[HSE06] orthorhombic WReS4 [Pmmn], 2D slab, 3-layer slab: computed bandgap = 0.00 eV
[HSEsol+SOC] Y2PtTe, (11-20)-oriented film, film thickness ~10 Å, plane indexed on the ordered lattice: computed bandgap = 0.00 eV
[HISS+SOC] orthorhombic ZnInNO(010) surface [Pmc2_1], 5.8-Å-thick slab (remark: doubtful: the cells may differ in a second way, such as a distortion that only some of them made, so their differences needn't come from the stated change): computed bandgap = 2.65 eV
[HSE06] Sc3Ti2N4 [C2/m]: computed bandgap = 0.00 eV
[HSE06] hexagonal indium zinc sulfide [P6_3mc], 2D slab, 2-layer slab (remark: doubtful: the k-points may have missed a band edge, or a crossing of bands): computed bandgap = 0.21 eV [experiment: ZnIn2S4 (hexagonal layered, P63mc): band gap = 2.88 eV (few layers, 20 layers, optical absorption)]
[r2SCAN] trigonal CoPdCuSn [P3m1]: computed bandgap = 0.00 eV
[HISS] MnCoO4 [Imma], (110) surface, 4.0 Å film: computed bandgap = 2.17 eV
[PBEsol] Ca3Pd2Ga3Ge [P-62m]: computed bandgap = 0.00 eV
[GW (G₀W₀@HSE06)] rhombohedral Cs3AlGa2Bi3H3 [R3]: computed bandgap = 0.75 eV
[HSE06] TiV2C2 [Immm], (010) surface, 8.0 Å film: computed bandgap = 0.00 eV
[r2SCAN+SOC] tetragonal ScNbGe(001) surface [P4/nmm], 7.4-Å-thick slab: computed bandgap = 0.00 eV
[HISS] Zr6PdSe2 [P-62m], (10-10) surface, 6.4 Å film: computed bandgap = 0.00 eV
[HSE06] tetragonal CaMgGe [P4/nmm]: computed bandgap = 0.49 eV
[HSE06] monoclinic Ga2SSe2(010) surface [Cm], 5.6-Å-thick slab: computed bandgap = 2.72 eV
[HSE06] tetragonal Sr5AgZn4(110) surface [P4/mmm], 10.7-Å-thick slab: computed bandgap = 0.00 eV
[LDA] V2Sn [I4/mmm], (101) surface, 12.1 Å film: computed bandgap = 0.00 eV